Computed values

| Crystal | Symmetry | System | Theory | Remark | Theoretical E_gap [eV] | experiment |
|---|---|---|---|---|---|---|
| IrNi3 | P4/mmm | (110) surface, 7.3 Å film | r²SCAN | - | 0.00 | - |
| orthorhombic TiPdAu2 | Pmmn, #59 | - | LDA | - | 0.00 | - |
| trigonal YAgS2 | P3m1, #156 | - | PBEsol | - | 1.95 | - |
| (100) orthorhombic La2PtPd2 surface | Immm, #71 | film 12.4 angstroms in thickness | vdW-DF3-opt2 | - | 0.00 | - |
| Hf2FeCu | P4/mmm | (110) surface, 8.8 Å film | HSE06 | - | 0.00 | - |
| (110) monoclinic Ba3In2As4 surface | C2/m, #12 | film 12.5 angstroms in thickness | HISS+SOC | - | 1.40 | - |
| (010) orthorhombic CsBr3 surface | Pnma, #62 | film 6.5 angstroms in thickness | HISS+SOC | - | 3.79 | - |
| Hf2Zr2Nb3N7 | C2/m | - | r2SCAN+SOC | - | 0.00 | - |
| LiCl | P63/mmc | (11-20) surface, 10.6 Å film | HSE12s | - | 7.47 | bulk LiCl (rock-salt, Fm-3m): band gap 9.5 eV (approximate) |
| In4AlAs4Sb | Cm | - | r2SCAN+rVV10 | - | 0.17 | - |
| (100) orthorhombic Zr3SnN surface | Cmcm, #63 | film 6.9 angstroms in thickness | r²SCAN | - | 0.00 | - |
| Ag2CdGeS2Se2 | Fmm2 | - | LDA | - | 0.00 | - |
| BaPtSn3 | Fmm2 | - | MS-PBEl | - | 0.00 | - |
| Sc3CuAl2 | - | (101)-oriented slab, thickness ≈ 12 Å, indexed as {310} in the underlying cubic cell, In substituted for the outermost Al | HSEsol | - | 0.00 | - |
| (110) tetragonal La3Cu2Zn surface | P4/mmm, #123 | film 5.1 angstroms in thickness | HISS | - | 0.00 | - |
| (100) monoclinic Ag2Al surface | C2/c, #15 | film 14.2 angstroms in thickness | HSE06 | - | 0.00 | - |
| monoclinic Ba2SrB2O6 | C2/m, #12 | - | WC | - | 3.57 | - |
| (110) tetragonal MgGeN2 surface | I-42d, #122 | film 10.0 angstroms in thickness | revTPSS | - | 2.00 | MgGeN2 (Pna21): band gap 4.28 eV (film, optical transmittance) |
| (11-20) hexagonal CaLaPt4In2 surface | P-6m2, #187 | film 4.6 angstroms in thickness | r²SCAN | - | 0.00 | - |
| tetragonal ordered W0.5Mo0.5Si | P4mm, #99 | - | optB86b-vdW | - | 0.00 | - |
| (101) tetragonal YbCuSb2 surface | P4/nmm, #129 | film 11.7 angstroms in thickness | HSE06 | - | 0.00 | - |
| orthorhombic Co3IrGa4 | Pmmm, #47 | - | optB86b-vdW | - | 0.00 | - |
| Rb5Cl4I | I4/mmm | - | HSE06 | - | 5.09 | - |
| PdF4 | Cmce | - | HSE06+D3(BJ) | doubtful | 0.92 | - |